Within r2SCAN+rVV10, tetragonal Ac3Ba2O2N2H (I4/mmm, no. 139) is found to have a ρ_calc of 8.13 g/cm3, an E_coh per atom of 5.09 eV atom⁻¹ and an electronic DOS g(EF) of 0.266 per eV per atom.

orthorhombic gallium sesquiselenide was studied in r2SCAN+rVV10, where its average volume per atom equals 25 Å^3/atom. In the lab, Ga2Se3 (Cc) shows a volume of 24.56 Å³/atom (diffraction).

The (10-10) surface of hexagonal MgNi3B2 (magnesium nickel boride) (P6222, no. 180) (spin-unpolarized) was studied in DFT-r2SCAN, where its surface energy σ equals 2.0 J m⁻².

Within r2SCAN+rVV10, Cd6Si2As5I5 (C2) is found to have a net magnetization of 0.0 μ_B/atom.

Within DFT-HSE06, tetragonal AlGa4LuLa2O12 (I41/acd, no. 142) is found to have a computed Eg (direct) of 5.26 eV and a computed Eg (with SOC) of 5.25 eV.

tetragonal Ca5Te3 (calcium telluride) (I4/mmm, no. 139) was studied in r2SCAN+rVV10, where its compression modulus equals 31 GPa.

Within r2SCAN+rVV10, the orthorhombic PbLi2TeO6(012) surface (Pnn2, no. 34) (remark: may be polar) is found to have a surface energy σ of 1.3 J m⁻².

Within DFT-HSE06, Sr2BiI (C2/c) is found to have a computed VBM–CBM gap of 1.5 eV.

the tetragonal ordered Zr3Ge0.5Si0.5(120) surface (P-4, no. 81) was studied in DFT-r2SCAN, where its surface energy σ equals 1.9 J m⁻².

Within DFT-r2SCAN, trigonal Al17ReTaZr35C18 (P3m1, no. 156) is found to have a formation energy from the elements of -0.7 eV atom⁻¹.

Within DFT-HSE06, monoclinic Al7BN8 (Cm, no. 8) is found to have a computed VBM–CBM gap of 5.1 eV.

Within r2SCANh, EuAg7ZnIn7Te12Se4 (P1) is found to have a net magnetization of 0.2 μ_B/atom.

zircon-type YAsO4 (I41/amd) was studied in DFT-r2SCAN, where its modulus of elasticity in shear equals 60 GPa and its Young's modulus equals 157 GPa.

monoclinic La2BC (C2/m, no. 12) was studied in DFT-r2SCAN, where its compression modulus equals 36 GPa.

Within DFT-r2SCAN, WMn11P23N (P1) is found to have a ρ_calc of 5.16 g/cm3, an E_coh per atom of 3.85 eV atom⁻¹ and an electronic DOS g(EF) of 0.186 per eV per atom.

Within DFT-r2SCAN, rhombohedral RhInCs2Te2Se2 (R-3m, no. 166) is found to have a formation energy from the elements of -0.9 eV atom⁻¹.

Within r2SCAN+rVV10, Sr3SnO (P63/mmc) is found to have a formation energy from the elements of -1.7 eV atom⁻¹.

Within r2SCAN+rVV10, rhombohedral MgTlLiNaSbSe4 (R3m, no. 160) is found to have a ρ_calc of 5.14 g/cm3, an energy relative to the most stable decomposition products of 31 meV/atom and an E_coh per atom of 3.22 eV atom⁻¹.

Within r2SCAN+D4, tetragonal Ag5Al3F14 (silver aluminum fluoride) (P4/mnc, no. 128) is found to have a compression modulus of 64 GPa.

orthorhombic Ca3Cd2O5 (calcium cadmium oxide) (Immm, no. 71) was studied in r2SCAN+rVV10, where its modulus of elasticity in shear equals 72 GPa and its Young's modulus equals 182 GPa.

Within DFT-r2SCAN, hexagonal Hf5MnSb3 (hafnium manganese antimonide) (P63/mcm, no. 193) is found to have a modulus of elasticity in shear of 52 GPa and a Young's modulus of 138 GPa.

Within HSEsol, La2PN (R-3m) is found to have a formation energy from the elements of -1.5 eV atom⁻¹.

ZnPt3O7 (R-3) was studied in DFT-r2SCAN, where its compression modulus equals 108 GPa.

tetragonal Ba-Pd-Zn compound BaPd2Zn9 (I41/amd, no. 141) was studied in DFT-r2SCAN, where its net magnetization equals 0.0 μ_B/atom.